Simulation summary

Compound, Symmetry, System, Theory, Remark, Result, experiment
SrCu2AsSb (100), No. 129, 6.6 Å thin film, HSEsol, -, calculated energy gap 0.00 eV, -
RuCo4Ni (010), No. 38, 3.8 Å thin film, r2SCAN meta-GGA, doubtful, workfunction 4.48 eV, -
Ga5PAs3Sb (010), No. 44, 6.1 Å thin film, SevenNet-0 (machine-learned potential), -, surface formation energy 0.51 J/m^2, -
Mg4SnTe4Se, Cm, -, HSE06 hybrid DFT, -, average bond length from Te to its 4 closest atoms 2.843 angstrom; average bond length from Se to its 4 closest atoms 2.745 angstrom, -
KNa2P (010), No. 59, 16.0 Å thin film, HSE12, doubtful: it includes the strain energy of another functional's geometry, surface formation energy 0.32 J/m^2, -
EuCoGe3, No. 107, "Al incorporated on the Ge sublattice (AlGe) (6-fold site), site fraction 1/15", r2SCAN meta-GGA, -, energy of substitution -0.04 eV, -
Mg2Zn3S2Te3 (11-20), No. 160, 8.4 Å thin film, MS-B86bl, -, E_vac − E_VBM 5.54 eV, -
LaCu3S3, R-3, "Se substituting for S, 1 in 12", HISS, -, calculated width of the largest electronic gap close to E_F 2.495 eV; calculated energy separation between the highest filled and lowest empty states 2.495 eV, -
YC, No. 12, -, r²SCAN+SOC, -, average DOS within approximately ±0.2 eV of the Fermi level 0.577 states/eV per atom, -
NaAuSe2, No. 14, -, DFT (PBEsol), -, atomic volume 23.8 Å³ per atom, volume = 23.74 Å³/atom (diffraction)
SrCuGe, No. 187, "Li incorporated on the Cu sublattice (LiCu), site fraction 1/8", r2SCAN meta-GGA, -, average DOS within approximately ±0.4 eV of the Fermi level 0.540 states/eV per atom, -
Ba3Mg2Zn (101), No. 123, 11.7 Å thin film, vdW-DF2, -, calculated energy gap 0.00 eV, -
Cu3Ge, No. 194, "Ni incorporated on the Cu sublattice (NiCu), site fraction 1/18", r2SCAN meta-GGA, -, average DOS within approximately ±0.4 eV of the Fermi level 0.302 states/eV per atom, -
Ca2Zn3Ga4Al, No. 115, "neutral Zn-on-Ga antisite (ZnGa) (site 2 of 3), 40-atom host supercell", DFT (PBEsol), -, average DOS within approximately ±0.4 eV of the Fermi level 0.291 states/eV per atom, -
scheelite ZrGeO4, -, "Co incorporated on the Zr sublattice (CoZr), doped with 25% cobalt", HSE06 hybrid DFT, -, calculated width of the largest electronic gap close to E_F 3.056 eV; calculated energy separation between the highest filled and lowest empty states 1.631 eV; total magnetic moment per cell 5 μ_B; maximum atom-resolved spin moment 3.362 μ_B, -
Y3Sn7, No. 65, "neutral Sn vacancy (VSn) (site 1 of 4), 30-atom cell, Y-rich growth conditions", DFT-LDA, doubtful: it includes the strain energy of another functional's geometry, defect formation energy 0.03 eV, -
YRh2As2, No. 129, "neutral Rh vacancy (VRh) (5-fold site), 30-atom host supercell", HSEsol, -, average DOS within approximately ±0.4 eV of the Fermi level 0.382 states/eV per atom, -
Zr4PtCu, I422, -, r²SCAN+SOC, doubtful: it includes the strain energy of another functional's geometry, formation enthalpy -0.49 eV atom⁻¹, -
Ti3Rh2Pt2, C2/m, "Zn substituting for Pt, 1 in 8", HSE06 hybrid DFT, -, energy of substitution 1.24 eV, -
AlPSiS, No. 156, -, HSE06+D3, -, atomic volume 21.5 Å³ per atom, -
2H-CuAlO2, P63/mmc, "Se substituting for Al, 1 in 8", HSE06 hybrid DFT, -, energy of substitution 11.02 eV, -
Pt7Ag5, No. 10, "neutral Pt vacancy (VPt) (next to 7 Ag and 5 Pt), 24-atom host supercell", r2SCAN meta-GGA, -, average outward movement of the atoms coordinating the defect site -0.037 angstrom; maximum host-atom displacement Δr_max 0.127 angstrom, -
Y3CuAl3Ge2, P31m, -, r2SCAN meta-GGA, -, lattice constant a 7.012 angstrom; lattice parameter c 4.150 angstrom, -
Ti7Mn2 (001), No. 12, 17.9 Å thin film, HSE06 hybrid DFT, -, calculated energy gap 0.00 eV, -
BaRuPtO6, P312, "(11-20) surface, 10.5 Å film", HSE06 hybrid DFT, doubtful: it includes the strain energy of another functional's geometry, surface formation energy 0.61 J/m^2, -
ZrS2I2, -, isolated sheet, HLE17, -, electron affinity (EA) 5.95 eV, -
Mg2Al2Se3Te2, No. 164, "isolated sheet, layer count 2", r²SCAN+D3(BJ), -, E_vac − E_VBM 5.35 eV, -
WMoC, No. 29, -, PET-MAD-S 1.6 (machine-learned potential), -, lowest optical phonon frequency at Γ (imaginary shown as negative) 100.2 cm^-1, -
MgY2Te4, No. 141, "P incorporated on the Te sublattice (PTe), site fraction 1/16", HSE06 hybrid DFT, doubtful: it includes the strain energy of another functional's geometry, energy of substitution 2.18 eV, -
DyAgSb2, No. 129, -, DFT (PBEsol), -, atomic volume 23.4 Å³ per atom, volume = 23.78 Å³/atom (diffraction)
TaIr, Pmma, "Nb substituting for Ta (site 2 of 2), 16.7% Nb", optB88-vdW, -, average DOS within approximately ±0.4 eV of the Fermi level 0.782 states/eV per atom, -
EuCoRuSi2, I-4m2, -, DFT (PBEsol), -, bulk modulus K 129 GPa, -